The (100) surface of ZrGa3 [I4/mmm] (3.9 Å film) was studied in DFT-PBE, where its mean nearest-neighbour (NN) spacing equals 2.671 Å, its film thickness t from the outermost nuclear positions equals 2.190 Å and its minimum distance between any two atoms equals 2.628 Å.
The (100) facet of Ga2Zr3 [No. 127] (slab thickness = 10.9 Å) was studied in DFT-r2SCAN, where its E_vac − E_F equals 3.74 eV.
InTiO3 [No. 161] was studied in DFT-r2SCAN, where its near-Fermi-level density of states (DOS, window half-width ≈ 0.4 eV) equals 0.383 states/eV per atom.
A nanosheet of 1T-PtSSe (4 layers thick) was studied in PBE+D3(BJ) (remark: doubtful), where its near-Fermi-level density of states (DOS, window half-width ≈ 0.2 eV) equals 0.164 states/eV per atom.
Neutral antisite Si on the Co sublattice in Ni2CoSi6 [No. 12] (supercell size: 36 atoms) was studied in r2SCAN+rVV10, where its near-Fermi-level density of states (DOS, window half-width ≈ 0.4 eV) equals 0.245 states/eV per atom.
Within DFT-PBE, SnMo2TaSe8 [No. 187] (remark: doubtful: it includes the strain energy of another functional's geometry) is found to have a ΔH_f of -0.46 eV per atom.
zinc metastannate [No. 12] was studied in MACE-MPA-0+D3(BJ) (machine-learned potential), where its G_Hill equals 44.94 GPa and its Hill-averaged Young's modulus equals 120.6 GPa.
Within r2SCAN+rVV10, a nanosheet of SnHfS2Se2 [No. 6] (1-layer-thick film) (remark: doubtful) is found to have an E_vac − E_F of 6.31 eV.
Within DFT-PBE, MnCo3 [R-3m] is found to have a net magnetization of 1.97 Bohr magnetons per atom. Measurements on Co0.75Mn0.25 (alloy, Fm-3m) find a saturation moment per atom of 0.5 μB (magnetisation).
Within vdW-DF-cx, the (110) facet of CoRuSi2 [No. 123] (slab thickness = 4.1 Å) (remark: doubtful: it includes the strain energy of another functional's geometry) is found to have a surface energy σ of 1.92 J/m2.
Within EAM (force field), PdZr3Cu4 [No. 229] is found to have a G_Hill of 38.22 GPa, a Hill-averaged Young's modulus of 104.3 GPa, a maximum zone-centre phonon frequency ω_max of the modelled cell of 267.4 1/cm and a polycrystalline Poisson's ratio ν (Hill average) of 0.365.
Within DFT-r2SCAN, Ga4InAlN6 [No. 35] (remark: doubtful: it includes the strain energy of another functional's geometry) is found to have a ΔH_f of -0.30 eV per atom.
Within LAK, a Cd substitutional on Al (site 2 of 5) in Al10MoW [No. 149] (substitution level 1/30) is found to have a near-Fermi-level density of states (DOS, window half-width ≈ 0.4 eV) of 0.195 states/eV per atom.
Within DFT-PBE, neutral antisite Co on the Ta sublattice in CoFeTaSc [No. 99] (supercell size: 32 atoms) is found to have a near-Fermi-level density of states (DOS, window half-width ≈ 0.4 eV) of 0.711 states/eV per atom, a spin polarization ratio near the Fermi energy of 15.23 %, a total magnetic moment per cell of 8.942 μB and a highest spin magnetic moment among all atomic sites of 1.658 μB.
A neutral Fe-site vacancy (next to 8 Fe) in D03 triiron silicide (supercell size: 32 atoms) was studied in DFT (LDA) (remark: doubtful), where its total magnetic moment per cell equals 24.12 μB.
The (100) surface of Mo3Ag2 [C2/m] (20.4 Å film) was studied in r2SCAN+SOC, where its E_vac − E_F equals 4.03 eV.
Within DFT (LDA), the (11-20) surface of Ge3Si [P3m1] (7.9 Å film, hydrogen-capped) is found to have a VBM depth below vacuum of 4.45 eV.
Within DFT-PBEsol, an I substitutional on Te in a sheet of HfSeTe (25% I substitution) is found to have a thickness d from the bottommost to the topmost atom of 3.426 Å, a doped-site bond distance d_avg, averaged over the 3 nearest neighbours of 2.925 Å and a change in the in-plane area per atom of -0.621 %.
Within DFT (LDA), a nanosheet of Mo2S3Se [No. 6] (1-layer-thick film) (remark: doubtful) is found to have a VBM depth below vacuum of 6.24 eV.
MgCdTi2O6 [R3] was studied in DFT-PBE, where its volume equals 11.2 Å³ per atom.
Within HSE06@PBE, In2SeS [Pmn21] is found to have a calculated minimum direct band gap of 1.940 eV.
rhombohedral SbI3 [R-3] was studied in PBE+D3(BJ), where its maximum zone-centre phonon frequency ω_max of the modelled cell equals 165.0 1/cm.
Within optB88-vdW, neutral antisite Se on the Pd sublattice in palladium(II) selenide [No. 164] (36-site supercell, μ_Se at the Se-rich limit) (remark: doubtful: it includes the strain energy of another functional's geometry) is found to have an E_form of 1.35 eV.
Within DFT-PBEsol, Ti2WNbO8 [No. 71] is found to have a frequency of the lowest Γ-point optical mode (negative values denote imaginary frequencies) of -98.64 1/cm.